Calculated properties

Ag2GaBS4 (C2, No. 5)
functional: DFT (r2SCAN)
atomic volume: 19 Å3/atom

MgV2Cl6 (C2/m, No. 12)
functional: rVV10
remark: not the ground state
atomic volume: 22 Å3/atom

Hf8Sn (I4/mmm, No. 139)
functional: DFT (r2SCAN)
atomic volume: 22 Å3/atom

La6IrTe2 (P-62m, No. 189)
functional: DFT (r2SCAN)
atomic volume: 31 Å3/atom

CdZn4Se4Te (Imm2, No. 44)
functional: PET-MAD-S 1.6 (machine-learned potential)
atomic volume: 25 Å3/atom

TiWRu3Co2Ni (I212121, No. 24)
functional: PET-OMat-S (machine-learned potential)
atomic volume: 13 Å3/atom

Al3GaNPAs2 (Cm, No. 8)
functional: hybrid DFT (HSE06)
atomic volume: 18 Å3/atom

Pt3Cu (R-3m, No. 166)
functional: PET-OMat-S (machine-learned potential)
atomic volume: 15 Å3/atom

rhombohedral La2Ni7
functional: DFT (r2SCAN)
atomic volume: 15 Å3/atom
experimental value: La2Ni7 (P63/mmc): volume = 15.21 Å³/atom (diffraction)

InGaAlN3 (Imm2, No. 44)
functional: DFT-PBEsol
atomic volume: 12 Å3/atom

Cu2CdSiS2Se2 (Fmm2)
functional: MACE-MPA-0 (machine-learned potential)
atomic volume: 21 Å3/atom

MoCoNi2 (I4/mmm)
functional: DFT (r2SCAN)
atomic volume: 11 Å3/atom

Au2ZnAl2 (Pmmn, No. 59)
functional: DFT-PBEsol
atomic volume: 17 Å3/atom

Nb4Co3 (P6/mmm, No. 191)
functional: PET-OMat-S (machine-learned potential)
atomic volume: 15 Å3/atom

Pd5Zn2Al (I4/mmm, No. 139)
functional: PET-OMat-S (machine-learned potential)
atomic volume: 15 Å3/atom

TaNbW2Co6Ni6 (Imm2, No. 44)
functional: PET-OMat-S (machine-learned potential)
atomic volume: 12 Å3/atom